Calculated properties

orthorhombic InAl3N4 [Pmn21] by hybrid DFT (HSE06) => mean atomic volume 11.5 Å3/atom
BaIrP [P213] by r2SCAN+rVV10 => mean atomic volume 22.6 Å3/atom
CaCo2As2 [I4/mmm] by DFT (r2SCAN) => mean atomic volume 16.2 Å3/atom
trigonal WMoSeS3 [P3m1] by r2SCAN+rVV10 => mean atomic volume 18.7 Å3/atom
monoclinic HgZn3Sb8 [P21] by r2SCAN+rVV10 => mean atomic volume 31.7 Å3/atom
Cs3TaSb8 [C2] by DFT (r2SCAN) => mean atomic volume 48.0 Å3/atom
Be3Ti4N6 [P-6m2] by DFT (r2SCAN) => mean atomic volume 8.5 Å3/atom
monoclinic PbLaCoRuO6 [Pc] by DFT (r2SCAN) => mean atomic volume 12.3 Å3/atom
monoclinic ThPt15In2Sn2 [P2/m] by DFT (r2SCAN) => mean atomic volume 16.8 Å3/atom
monoclinic PbSnSe2 [P21/c] by r2SCAN+rVV10 => mean atomic volume 28.0 Å3/atom
orthorhombic YBeSi2 [Cmcm] by r2SCAN+rVV10 => mean atomic volume 16.0 Å3/atom
monoclinic TiSn3O8 [Pc] by DFT (r2SCAN) => mean atomic volume 11.7 Å3/atom
monoclinic HgBe3I8 [Cc] by DFT (r2SCAN) => mean atomic volume 75.9 Å3/atom
cubic ZnS [Pa-3] by hybrid DFT (HSE06) => mean atomic volume 18.5 Å3/atom; vs experiment: ZnS (8-layer polytype, P63mc): volume 19.71 Å³/atom (diffraction)
hexagonal Ga2Al7As9 [P63cm] by r2SCAN+rVV10 => mean atomic volume 22.7 Å3/atom
orthorhombic Mo2O5F2 [Fmm2] by DFT (r2SCAN) => mean atomic volume 13.7 Å3/atom
FeTiTe [F-43m] by r2SCAN+rVV10 => mean atomic volume 16.5 Å3/atom
triclinic ZrF2 [P-1] by DFT (r2SCAN) => mean atomic volume 13.8 Å3/atom
Co7Ge [Fm-3m] by DFT (r2SCAN) => mean atomic volume 11.2 Å3/atom
rhombohedral Ba4MgSnNb2O12 [R-3m] by DFT (r2SCAN) => mean atomic volume 13.8 Å3/atom
rhombohedral Ga4Sn [R-3m] by r2SCAN+rVV10 => mean atomic volume 20.3 Å3/atom
trigonal Be9Sn4Te13 [P3m1] by r2SCAN+rVV10 => mean atomic volume 25.8 Å3/atom
hexagonal BeO [P63mc] by DFT (r2SCAN) => mean atomic volume 6.9 Å3/atom; vs experiment: BeO (P42/mnm): volume 6.97 Å³/atom (diffraction)
orthorhombic MnAlGe [Imm2] by DFT (r2SCAN) => mean atomic volume 14.2 Å3/atom; vs experiment: MnAlGe (P4/nmm): volume 15.15 Å³/atom (diffraction)
cubic TiPt2Zn [Fm-3m] by DFT (r2SCAN) => mean atomic volume 14.9 Å3/atom
NH4Br phase IV by rev-vdW-DF2 => mean atomic volume 10.7 Å3/atom; vs experiment: volume 10.67 Å³/atom (diffraction)
orthorhombic Ca2Pd4Sn3 [Cmce] by DFT (r2SCAN) => mean atomic volume 20.7 Å3/atom
MnZr(BO3)2 [R-3] by r2SCAN+U => mean atomic volume 10.4 Å3/atom
orthorhombic GeSiO4 [C2221] by DFT (r2SCAN) => mean atomic volume 14.4 Å3/atom
monoclinic Na2ZnPbSn4 [Cc] by DFT (r2SCAN) => mean atomic volume 29.0 Å3/atom
TlAgGeTe3 [P4/mcc] by DFT (r2SCAN) => mean atomic volume 33.6 Å3/atom
cubic Na9Tl3Bi4 [Pm-3m] by r2SCAN+rVV10 => mean atomic volume 27.3 Å3/atom